Computed values

When monoclinic MoCd<sub>31</sub>O<sub>16</sub>Te<sub>16</sub> (C2) is calculated with HSE06, the calculated band gap is 0.0 eV.
When monoclinic Bi<sub>5</sub>Se<sub>5</sub>S<sub>2</sub> (C2/m) is calculated with r2SCAN+rVV10, the calculated band gap is 0.0 eV.
When rhombohedral Bi<sub>2</sub>Sn<sub>3</sub>Sb<sub>6</sub> (R-3m) is calculated with HSE06 with spin-orbit coupling, the calculated band gap is 0.0 eV.
Experimentally, LaWN3 (R3c) has a band gap of 1.2 eV (powder). When LaWN3 (R3c) is calculated with G0W0 with spin-orbit coupling, the calculated band gap is 1.8 eV.
When tetragonal CeB<sub>2</sub>C<sub>2</sub> (P4/mbm) is calculated with r2SCAN, the calculated band gap is 0.0 eV.
We ran DD-r2SCANH with spin-orbit coupling on monoclinic ZnCu<sub>2</sub>SiTe<sub>3</sub>S (Cm) and found that its calculated band gap is 1.1 eV.
We ran GW (G₀W₀@r2SCAN) on orthorhombic TiSc<sub>2</sub>O<sub>5</sub> (Cmc2<sub>1</sub>) (start: r²SCAN) and found that its calculated band gap is 5.5 eV.
We ran HSE06 on chalcopyrite SnMgSb<sub>2</sub> and found that its calculated band gap is 1.0 eV.
When triclinic Pd<sub>15</sub>FeSe<sub>32</sub> (P-1) is calculated with HSE06, the calculated band gap is 0.6 eV.
When monoclinic PbNaRbO<sub>3</sub> (C2/c) is calculated with HSE06, the calculated band gap is 2.7 eV.
When triclinic ZrSc<sub>7</sub>B<sub>24</sub>O<sub>48</sub> (P1) is calculated with r2SCAN, the calculated band gap is 0.6 eV.
In experiments on FeAsSe (P21/c), the band gap is 0.6 eV (Arrhenius slope of resistivity). We ran HSE06 on monoclinic FeAsSe (P2<sub>1</sub>/c) and found that its calculated band gap is 1.2 eV.
In experiments on TaSrO2N (tetragonal perovskite, I4/mcm), the band gap is 2.1 eV (powder, diffuse reflectance). When tetragonal TaSrO<sub>2</sub>N (P4/mmm) is calculated with r2SCAN+rVV10, the calculated band gap is 0.8 eV.
We ran HSE06+D3 on trigonal In<sub>8</sub>HgMg<sub>7</sub>Se<sub>16</sub>S<sub>4</sub> (P3m1) and found that its calculated band gap is 1.5 eV.
We ran HSE06 on rhombohedral CrAl<sub>7</sub>Sc<sub>8</sub>F<sub>48</sub> (R-3) and found that its calculated band gap is 6.1 eV.
We ran HSE06 on tetragonal Ta<sub>3</sub>Ba<sub>2</sub>RbO<sub>10</sub> (P4/mmm) and found that its calculated band gap is 3.4 eV.